Q: What does MACE-MPA-0 (machine-learned potential) give for Na$_{5}$PO$_{4}$Te in P4/nmm?
A: The lowest zone-centre optic mode frequency (negative when imaginary) is 28.98 cm⁻¹.

Task: estimate the GGA-PBEsol result for the Fe-Ir compound FeIr$_{3}$ in Pm$\bar{3}$m (+2.25% (111) biaxial strain).
Answer: theoretical density 18.96 g cm⁻³, mean distance to the closest neighbouring atom 2.666 angstrom, shortest bond length from Fe to its first coordination sphere 2.666 angstrom, longest Fe–X distance (X = first-shell neighbor) 2.725 angstrom and relative change in the (111) interplanar spacing -1.028 %
Experimentally, unstrained FeIr3 (chengdeite, Pm-3m) has a density of 19.3 g/cm³ (X-ray density).

Q: What does DFT-LDA give for the magnesium cadmium mercury sulfide MgCd$_{2}$HgS$_{4}$ in P3m1?
A: The CBM effective mass is 0.11 mₑ.

Q: What does PET-OMat-S (machine-learned potential) give for the Fe-Cu-Pd-Ir compound Fe$_{6}$Cu$_{3}$PdIr$_{2}$ in P4/mmm?
A: The arithmetic mean of the Voigt and Reuss shear moduli is 84.09 GPa, the polycrystalline Young's modulus (Hill) is 213.6 GPa, the elastic modulus C$_{11}$ is 300.0 GPa, the elastic modulus C$_{12}$ is 51.69 GPa, the elastic modulus C$_{13}$ is 121.6 GPa and the elastic modulus C$_{33}$ is 204.6 GPa.

Q: What does r²SCAN+rVV10 give for Pt2Sn3 in P21/m (-1.5% biaxial strain in the (010) plane)?
A: The density of electronic states g(E) within roughly 0.2 eV on either side of the Fermi level is 0.312 states/eV per atom.

Q: What does HSE06 hybrid DFT give for 2H-CuAlO$_{2}$ in P6$_{3}$/mmc (uniaxial [11$\bar{2}$0] strain of +1.6%)?
A: The calculated E$_{g}$ is 3.47 eV.

Task: estimate the HSE06 hybrid DFT result for the yttrium scandium oxide Y$_{3}$ScO$_{6}$ in R$\bar{3}$ (+0.75% (10$\bar{1}$0) biaxial strain).
Answer: calculated E$_{g}$ 6.14 eV

Q: What does rev-vdW-DF2 give for LiCdCl3 in Cmc21 (on the lattice of LiZnCl3)?
A: The CBM effective mass is 0.46 mₑ.

Task: estimate the DFT-LDA result for AuAg8 in I4/mmm (+1.5% biaxial strain in the (001) plane).
Answer: density of electronic states g(E) within roughly 0.2 eV on either side of the Fermi level 0.266 states/eV per atom

Task: estimate the WC result for the calcium cobalt nickel germanide CaCoNiGe$_{2}$ in P4$_{2}$/mmc.
Answer: net magnetic moment μ 0.14 Bohr magnetons per atom

Task: estimate the MACE-MPA-0 (machine-learned potential) result for the potassium tantalum niobium oxide K$_{2}$TaNbO$_{6}$ in Imm2.
Answer: atomic volume 13.4 Å³ per atom

Task: estimate the r2SCAN meta-GGA result for the titanium niobium molybdenum sulfide Ti$_{2}$NbMoS$_{8}$ in Pmm2.
Answer: calculated E$_{g}$ 0.00 eV

Task: estimate the PET-MAD-S 1.6 (machine-learned potential) result for BeAg2PbTe4 in Ama2.
Answer: atomic volume 31.6 Å³ per atom

Q: What does PET-OMAD-S (machine-learned potential) give for AlGa$_{5}$N$_{5}$As in P3m1 (remark: doubtful: it includes the strain energy of another functional's geometry)?
A: The ΔH$_{f}$ is -0.46 eV per atom.

Task: estimate the HSE06 hybrid DFT result for Sr2AgTl in P21/m.
Answer: ΔH$_{f}$ -0.32 eV per atom

Task: estimate the GGA-PBEsol result for the Pd-Cu-Ag compound Pd$_{4}$CuAg in C2/m.
Answer: density of electronic states g(E) within roughly 0.2 eV on either side of the Fermi level 1.328 states/eV per atom

Task: estimate the GGA-PBEsol result for Zn₃SSeTe in Imm2.
Answer: CBM effective mass 0.11 mₑ

Q: What does GGA-PBEsol give for the strontium manganese germanide SrMnGe in P4/nmm?
A: The atomic volume is 23.7 Å³ per atom.
Experiment gives it a volume of 24.24 Å³/atom (diffraction).

Q: What does rev-vdW-DF2 give for AuGeSb in F$\bar{4}$3m (uniaxial [110] strain of +3%)?
A: The density of electronic states g(E) within roughly 0.2 eV on either side of the Fermi level is 0.297 states/eV per atom, the average band velocity magnitude at E$_{F}$ is 7.547 10⁵ m/s, the strain-induced change in total energy is 1.905 meV atom⁻¹ and the uniaxial tensile stress (negative in compression) is 1.009 GPa.

Q: What does GW (G₀W₀@PBEsol) give for anatase HfO$_{2}$ in I4$_{1}$/amd?
A: The calculated E$_{g}$ is 6.45 eV.
Measurements on HfO2 (monoclinic, P21/c) find a band gap of 5.8 eV.

Q: What does HSE06 hybrid DFT give for fergusonite LuNbO$_{4}$ in C2/c (+1.5% (001) biaxial strain)?
A: The calculated E$_{g}$ is 5.36 eV.

Q: What does M05-2X give for the magnesium zinc telluride Mg$_{3}$Zn$_{4}$Te$_{7}$ in Cm?
A: The calculated E$_{g}$ is 4.80 eV.

Q: What does SCAN0 give for CrSCl in P3m1 (at 4 gigapascals)?
A: The max. atomic spin moment m$_{s}$ is 3.084 Bohr magnetons.

Task: estimate the r²SCAN+rVV10 result for the Sc-Hf-Mn compound Sc$_{5}$HfMn$_{4}$ in P4/mmm.
Answer: net magnetic moment μ 1.29 Bohr magnetons per atom

Q: What does N12-SX give for the lead tin magnesium telluride Pb$_{3}$SnMgTe$_{5}$ in R3m (uniaxial [11$\bar{2}$0] strain of -1%)?
A: The calculated E$_{g}$ is 0.81 eV.

Task: estimate the r2SCAN meta-GGA result for the barium zirconium titanium oxide Ba$_{3}$ZrTi$_{2}$O$_{9}$ in Pmm2 (+3% (010) biaxial strain).
Answer: atomic volume 14.2 Å³ per atom

Q: What does HSE06 hybrid DFT give for the Mn-Fe-Co-Ni compound Mn$_{2}$Fe$_{4}$CoNi$_{5}$ in Pmm2 (uniaxial [010] strain of +0.5%)?
A: The calculated E$_{g}$ is 0.00 eV.

Task: estimate the mTASK result for the tungsten chloride WCl$_{6}$ in R$\bar{3}$ (remark: doubtful).
Answer: CBM effective mass 1.85 mₑ

Task: estimate the PBEsol+D3(BJ) result for Al6Se5S in P3m1 (at 1 GPa).
Answer: CBM effective mass 0.44 mₑ

Q: What does PET-MAD-S 1.6 (machine-learned potential) give for the cesium niobium chloride CsNbCl$_{6}$ in R$\bar{3}$m?
A: The ΔH$_{f}$ is -1.76 eV per atom.

Task: estimate the HSE06 hybrid DFT result for Ag$_{2}$VPO$_{6}$ in C2/m (-1% (100) biaxial strain).
Answer: calculated E$_{g}$ 3.37 eV

Task: estimate the GAM result for the magnesium zinc vanadium oxide MgZnV$_{2}$O$_{6}$ in Amm2 (magnetic ordering: UUD).
Answer: max. atomic spin moment m$_{s}$ 1.111 Bohr magnetons and energy relative to the ferromagnetically initialized solution 0.685 meV per V atom